Calculated properties

We ran PBEsol on Ba3CdO4 (space group #221) and found that its mean atomic volume is 19.0 Å³ per atom.
When rock-salt SrTe is calculated with r2SCAN, the mean atomic volume is 37.8 Å³ per atom.
We ran MACE-MPA-0 (machine-learned potential) on antifluorite Mg2Sn (space group Fm-3m) (at 3 GPa) and found that its mean atomic volume is 24.4 Å³ per atom. When Mg2Sn (Fm-3m) at ambient pressure is measured, the volume is 25.80 Å³/atom (diffraction).
We ran LDA on LiBeSb (space group #129) and found that its mean atomic volume is 16.9 Å³ per atom. In experiments on LiBeSb (P63mc), the volume is 16.78 Å³/atom (diffraction).
When δ-Pd2Al3 is calculated with r2SCAN, the mean atomic volume is 15.9 Å³ per atom.
When hafnon (HfSiO4) is calculated with PET-MAD-S 1.6+D3(BJ) (machine-learned potential), the mean atomic volume is 10.7 Å³ per atom. In the lab, HfSiO4 (I41/amd) shows a volume of 10.73 Å³/atom (diffraction).
When diamond cubic Sn (biaxially strained by -1% in the (001) plane) is calculated with r2SCAN, the mean atomic volume is 35.0 Å³ per atom. In the lab, unstrained Sn (Fd-3m) shows a volume of 34.19 Å³/atom (diffraction).
When NbWMo2 (space group #65) is calculated with r2SCAN, the mean atomic volume is 16.2 Å³ per atom.
When GaBAs2 (space group R3m) (-2.25% biaxial strain in the (0001) plane) is calculated with revPBE, the mean atomic volume is 18.4 Å³ per atom.
We ran LDA on D022 NbPd3 (space group I4/mmm) and found that its mean atomic volume is 14.6 Å³ per atom. Measurements on NbPd3 (I4/mmm) find a volume of 14.90 Å³/atom (diffraction).
When Mg4Te3Se (space group #8) is calculated with LDA, the mean atomic volume is 30.4 Å³ per atom.
When rutile GeO2 (space group P42/mnm) (-0.75% biaxial strain in the (001) plane) is calculated with rigid-ion Morse (force field), the mean atomic volume is 9.3 Å³ per atom. Experimentally, unstrained GeO2 (P42/mnm) has a volume of 9.23 Å³/atom (diffraction).
We ran r2SCAN on rock-salt ScAs (space group Fm-3m) and found that its mean atomic volume is 20.5 Å³ per atom. Experiment gives ScAs (Fm-3m) a volume of 20.39 Å³/atom (diffraction).
We ran MACE-MPA-0 (machine-learned potential) on B32 NaIn (biaxially strained by +2.4% in the (001) plane) and found that its mean atomic volume is 26.3 Å³ per atom. In experiments on unstrained NaIn (Fd-3m), the volume is 24.63 Å³/atom (diffraction).
We ran optB88-vdW on Ca2PI (space group #166) (4 GPa) and found that its mean atomic volume is 26.8 Å³ per atom. Measurements on Ca2PI (R-3m) at ambient pressure find a volume of 29.75 Å³/atom (diffraction).
We ran r2SCAN on AlBNAs (space group #160) (biaxially strained by +2.4% in the (10-10) plane) and found that its mean atomic volume is 12.9 Å³ per atom.